First-principles data

rhombohedral Be₄NbY₂S [R3m] by DFT (r2SCAN) -> volume 16.0 Å³ per atom
MnVF6 [P-1] by r²SCAN+U -> volume 13.3 Å³ per atom
hexagonal Mo₃TlTe₃ [P6₃/m] by DFT (r2SCAN) -> volume 26.7 Å³ per atom [experiment: volume = 25.20 Å³/atom (diffraction)]
monoclinic CdCuBS₃ [C2] by HSEsol -> volume 17.1 Å³ per atom
tetragonal GaTlSe₂ [I4̄m2] by DFT (r2SCAN) -> volume 26.4 Å³ per atom [experiment: GaTlSe2 (I4/mcm): volume = 26.01 Å³/atom (diffraction)]
triclinic MoCoCl₅ [P1̄] by r²SCAN+rVV10 -> volume 22.6 Å³ per atom
monoclinic Ag₇Ge₂Cl₁₁ [C2/m] by DFT (r2SCAN) -> volume 23.5 Å³ per atom
tetragonal CrK₂HCl₄ [P4/mmm] by r²SCAN+U -> volume 24.6 Å³ per atom